DFT results

NaGaO$_2$ (R-3m) (fixed AgGaO$_2$ cell) was studied in LDA, where its theoretical minimum vertical band gap equals 1.546 eV.
Mn3Fe6Co2Ni4 (P-1) was studied in PET-OMat-S (machine-learned potential), where its formation energy per atom equals 0.0 eV/atom.
ZrRuCoGa (P4/nmm) was studied in MACE-MPA-0 (machine-learned potential), where its cell volume per atom equals 15 Å3/atom.
Within LDA, L10 CoPt (P4/mmm) (biaxial ε$_∥$ = -2.25%, (001) plane) (remark: doubtful) is found to have an E$_{strained}$ − E$_{unstrained}$ of 19.92 meV per atom.
Experimentally, CaH2 (Pnma) has a volume of 12.23 Å³/atom (293 K, diffraction). Within LDA, Ni2In-type CaH2 (P63/mmc) (started as P63/mmc) is found to have a cell volume per atom of 10 Å3/atom.
Within r2SCAN, Fe$_3$Pt$_2$Pd$_3$ (P-4m2) ((001) in-plane biaxial strain of +4.5%, no out-of-plane cell relaxation) is found to have a density of states within about 0.2 eV of the Fermi energy of 0.701 states/eV per atom, a spin polarization near the Fermi level of -54.61 % and a largest local magnetic moment (spin contribution) of 3.373 μ_B.
Pt$_2$CuAl (P2/m) (-1% [001] uniaxial strain) was studied in MACE-MPA-0 (machine-learned potential), where its cell volume per atom equals 14 Å3/atom.
Cs2HfClBr5 (I4mm) was studied in vdW-DF-cx (remark: doubtful), where its orientationally averaged effective hole mass (harmonic average) equals 1.150 m0.